Calculated properties

Task: estimate the DFT (PBE) result for the tetragonal Ga2AlSb3(100) surface in #119 (6.6 Å slab).
Answer: valence band maximum below the vacuum level 4.73 eV

Q: What does LDA+SOC give for a two-dimensional (2D) nanosheet of orthorhombic Sn2SSe in #26 (3L) (remark: doubtful)?
A: The valence band maximum below the vacuum level is 4.67 eV.

Q: What does WC give for a (11-20) slab of Al2CTe (thickness ≈ 7 Å, indices referred to the ordered cell, Se substituted for the outermost Te)?
A: The valence band maximum below the vacuum level is 4.97 eV.

Task: estimate the DFT (r2SCAN) result for monoclinic MgZn3O4 in #6.
Answer: V/N 11.8 A^3/atom

Task: estimate the MACE-MPA-0 (machine-learned potential) result for tetragonal BaSr3In2Ta2O12 in #107 (remark: doubtful: the cell and its end members may not have kept one structure).
Answer: E_mix (ref. Ba2InTaO6 and Sr2InTaO6, both P4/mmm) -0.267 meV per atom

Q: What does DFT (PBEsol) give for the rhombohedral Ge2TeSe(11-20) surface in #160 (6.1 Å slab)?
A: The E_surf is 0.44 J/m2.

Q: What does PBE+U give for orthorhombic HfZrTi2O8 in #44 (remark: doubtful: it includes the strain energy of another functional's geometry)?
A: The E_mix (ref. ZrTiO4 and HfTiO4, both I41md) is 0.224 meV per atom.

Task: estimate the HSE06@PBE result for a sheet of 1T-HfSe2 in P-3m1 (4 layers).
Answer: conduction band minimum below the vacuum level 4.75 eV

Q: What does HSE03 give for ilmenite NiTiO3 in R-3?
A: The theoretical electronic band gap is 3.72 eV.

Q: What does HSE06@PBE give for the trigonal MgGeN2(11-20) surface in #156 (8.1 Å slab)?
A: The theoretical minimum vertical band gap is 1.864 eV.
In the lab, MgGeN2 (Pna21) shows a band gap of 4.28 eV (film, optical transmittance).

Task: estimate the DFT (PBEsol) result for a neutral interstitial lithium atom in orthorhombic PbGe7 in #25 (supercell of 32 atoms, under lead-rich conditions).
Answer: ΔEf -0.14 eV

Q: What does DFT (LDA) give for the fluorite-type CoSi2(111) surface (18.6 Å slab)?
A: The DOS near EF (about ±0.2 eV) is 0.494 states/eV per atom.

Task: estimate the DFT (PBEsol) result for a neutral germanium vacancy (site 2 of 2) in monoclinic Sn3Ge2SiN8 in #6 (supercell size: 28 atoms).
Answer: average outward movement of the atoms coordinating the defect site 0.133 Å and largest atomic shift in the host crystal 0.355 Å

Q: What does r²SCAN+rVV10 give for trigonal W2SSeTe2 in #156?
A: The lattice parameter a is 3.386 Å and the unit cell dimension c is 13.57 Å.

Task: estimate the Stillinger-Weber (force field) result for rhombohedral Cd8Se4Te3S in #160.
Answer: incompressibility 49 GPa

Q: What does r²SCAN+SOC give for Pb substituting for Nb in TaNbC2 in Pmma (1 in 8)?
A: The DOS near EF (about ±0.4 eV) is 0.366 states/eV per atom.

Task: estimate the DFT (r2SCAN) result for Ti2HfCN2 in P-3m1.
Answer: V/N 10.5 A^3/atom

Q: What does optB88-vdW give for the orthorhombic TiNbO4(100) surface in #65 (6.7 Å slab)?
A: The work function Φ is 5.06 eV.

Task: estimate the DFT (r2SCAN) result for the TiN(001) surface (4.2 Å slab) (remark: doubtful: it includes the strain energy of another functional's geometry).
Answer: E_surf 1.45 J/m2

Q: What does DFT (LDA) give for tellurium-site selenium in rhombohedral SnPbTe2 in #166 (1/14 substitution) (remark: doubtful: it includes the strain energy of another functional's geometry)?
A: The substitution energy E_sub is -0.17 eV.

Task: estimate the revTPSS result for magnesium-site bismuth in cubic Mg3ZnO4 in #221 (x_Bi = 16.7%).
Answer: theoretical largest gap near EF 1.597 eV and theoretical gap between the highest occupied and lowest unoccupied levels 0.000 eV

Q: What does PET-OMAD-S (machine-learned potential) give for tetragonal Hf4ZnSi in #97?
A: The incompressibility is 116 GPa.

Q: What does DFT (LDA) give for the 6H-ZnS(10-10) surface in #186 (11.1 Å slab)?
A: The conduction band minimum below the vacuum level is 4.33 eV.
Measurements on ZnS (zincblende, F-43m) find an electron affinity of 3.9 eV.

Task: estimate the DFT (LDA) result for phosphorus-site tin (site 2 of 6) in monoclinic GaAl5P6 in #8 (1/18 substitution) (remark: doubtful).
Answer: total magnetic moment per cell 0.002 Bohr magnetons and largest on-site spin moment 0.000 Bohr magnetons